WC run on cubic boron arsenide [F-43m] finished: computed E_g = 1.1 eV [measured: band gap = 1.8 eV (approximate value)]
HSE06@PBE run on BaMg2Sb2 [P-3m1], at 1.5 GPa finished: computed E_g = 1.3 eV
PBE run on ordered W0.5Mo0.5Si2 [P4/mmm] finished: computed E_g = 0.0 eV
PBE0@PBE run on SrAlSiH [P3m1] finished: computed E_g = 1.6 eV [measured: optical gap = 0.63 eV (at an unstated temperature, by optical absorption)]
PBE0@PBE run on ordered Sr0.5Ca0.5F2 [P4/mmm] finished: computed E_g = 10.0 eV
LDA run on L12 LaPd3 [Pm-3m] finished: computed E_g = 0.0 eV [measured: band gap = 0 eV (a metal, no gap)]
HSE06@PBE run on wurtzite ZnTe [P63mc], at 1.5 GPa finished: computed E_g = 2.4 eV [measured: ZnTe (P63mc): band gap = 2.3 eV (nanostructure, micro-photoluminescence of single nanowires at room temperature)]
PBEsol run on fluorite calcium fluoride, +3% biaxial strain in the (001) plane finished: computed E_g = 6.8 eV [measured: unstrained CaF2 (fluorite, Fm-3m): band gap = 12.0 eV]
LDA (VWN) run on rock-salt tantalum monocarbide [Fm-3m], at 6 GPa finished: computed E_g = 0.0 eV
HSE06 run on B1 strontium sulphide, at 6 GPa finished: computed E_g = 3.2 eV [measured: SrS (Fm-3m) at ambient pressure: band gap = 4.1 eV (298 K)]
WC run on L12 Ag3Au finished: computed E_g = 0.0 eV
LDA run on ScAlN2 [P-4m2], +2% biaxial strain in the (001) plane finished: computed E_g = 2.0 eV
PBEsol run on Ga2AlP3 [P3m1] finished: computed E_g = 1.4 eV
r2SCAN run on γ-titanium aluminide, at 5 GPa finished: computed E_g = 0.0 eV [measured: TiAl (phase not stated) at ambient pressure: band gap = 0 eV (metallic, no gap)]
GW (G0W0 from PBE) run on half-Heusler HfPtGe finished: computed E_g = 1.5 eV
B3LYP run on Y3GaN4 [P-4m2] finished: computed E_g = 2.7 eV
PBEsol run on pretulite (scandium orthophosphate) finished: computed E_g = 4.7 eV [measured: optical gap = 7.0 eV (single crystal, excitonic)]
PBE0@PBE run on hexagonal Na3Sb [P63/mmc], +1% biaxial strain in the (0001) plane finished: computed E_g = 1.6 eV [measured: unstrained Na3Sb (α, P63/mmc): band gap = 1.1 eV]
HSE06@PBE run on indium(III) phosphide finished: computed E_g = 1.3 eV [measured: band gap = 1.29 eV (298 K)]
HSE06 run on tetragonal TlInSe2 [I4/mcm] finished: computed E_g = 1.2 eV [measured: band gap = 1.18 eV (300 K, optical absorption edge)]
LDA run on TiLi2Al [Fm-3m] finished: computed E_g = 0.0 eV
PBEsol run on NiSi3P4 [I-42m], +1% biaxial strain in the (001) plane finished: computed E_g = 0.2 eV
PBEsol run on Ti2PtAl [P3m1] finished: computed E_g = 0.0 eV
PBE run on NbB2 [P6/mmm], on the lattice of MoB2 finished: computed E_g = 0.0 eV [measured: unstrained NbB2 (P6/mmm): band gap = 0 eV (a metal, no gap)]